DFT results

1. Sc$_3$Zr (P$\bar{6}$m2), (11$\bar{2}$0) surface plane, 4.9 Å thick film: hybrid DFT (HSE06) calculated band gap E$_g$ 0.00 eV
2. TiZn$_6$ (R$\bar{3}$m): PBEsol+DMFT calculated band gap E$_g$ 0.00 eV
3. In$_2$GaP$_2$As (I$\bar{4}$m2), (100) surface plane, 4.1 Å thick film: MVS calculated band gap E$_g$ 2.05 eV
4. Al$_3$AsSb$_2$ (I$\bar{4}$m2): HISS calculated band gap E$_g$ 1.90 eV
5. NbNi$_4$P$_2$ (P4$_2$/mnm), (001) surface plane, 5.3 Å thick film: DFT (PBEsol) calculated band gap E$_g$ 0.00 eV
6. Cs$_4$ZnAs$_2$ (R$\bar{3}$m): r²SCAN+SOC calculated band gap E$_g$ 0.96 eV
7. SrCaGa$_2$ (Amm2), (010) surface plane, 8.5 Å thick film: HSE12 calculated band gap E$_g$ 0.00 eV
8. Zr$_2$Pt$_3$Se$_{10}$ (C2/m), 2D form, 2L: HSE06+D3(BJ) calculated band gap E$_g$ 1.19 eV
9. Ba$_4$TeSeH$_4$ (Cmmm): PBE0 calculated band gap E$_g$ 3.36 eV
10. Y2CI2 (P-3m1), sheet, 3 layers: r²SCAN+rVV10 calculated band gap E$_g$ 0.77 eV
11. Ni$_2$CuAl$_2$ (R3m), (11$\bar{2}$0) surface plane, 8.0 Å thick film: HSE03 calculated band gap E$_g$ 0.00 eV
12. BaCaSb (P4/nmm), (101) surface, 12.9 Å film: vdW-DF2 calculated band gap E$_g$ 0.00 eV
13. KNaPH (P3m1), (11-20) surface, 12.4 Å film: r²SCAN+D3(BJ)-ATM calculated band gap E$_g$ 1.42 eV
14. Co$_2$CuAl$_4$ (I4/mmm), (101) surface plane, 11.0 Å thick film: PBEsol+DMFT calculated band gap E$_g$ 0.00 eV
15. NaBGeO$_4$ (I$\bar{4}$), (100) surface plane, 7.2 Å thick film: mBEEF calculated band gap E$_g$ 3.21 eV
16. AgCu$_6$ (Immm), (100) surface plane, 3.9 Å thick film: hybrid DFT (HSE06) calculated band gap E$_g$ 0.00 eV
17. HfSi3Ge3C7 (Cm): hybrid DFT (HSE06) calculated band gap E$_g$ 2.29 eV
18. Pb$_4$SnS$_3$Se$_2$ (Imm2), (100) surface plane, 8.4 Å thick film: hybrid DFT (HSE06) calculated band gap E$_g$ 1.62 eV
19. Rh$_4$NiIn$_5$ (P4/mmm): DFT (PBEsol) calculated band gap E$_g$ 0.00 eV
20. Sc$_5$CN$_4$ (I4/m): HISS calculated band gap E$_g$ 0.00 eV
21. Hf$_2$TaAu (P4/mmm), (110) surface plane, 11.8 Å thick film: WC calculated band gap E$_g$ 0.00 eV
22. InGaWO$_6$ (P$\bar{4}$2$_1$m), (100) surface plane, 9.4 Å thick film: hybrid DFT (HSE06) calculated band gap E$_g$ 3.22 eV
23. Ge4SSe3 (P21/m), sheet, 3 layers: sX-LDA calculated band gap E$_g$ 1.46 eV; vs measured: GeS0.25Se0.75 (alloy, Pnma): band gap = 1.27 eV (nanostructure, diffuse reflectance)
24. RbCdBiBr$_5$Cl (P1): hybrid DFT (HSE06) calculated band gap E$_g$ 4.46 eV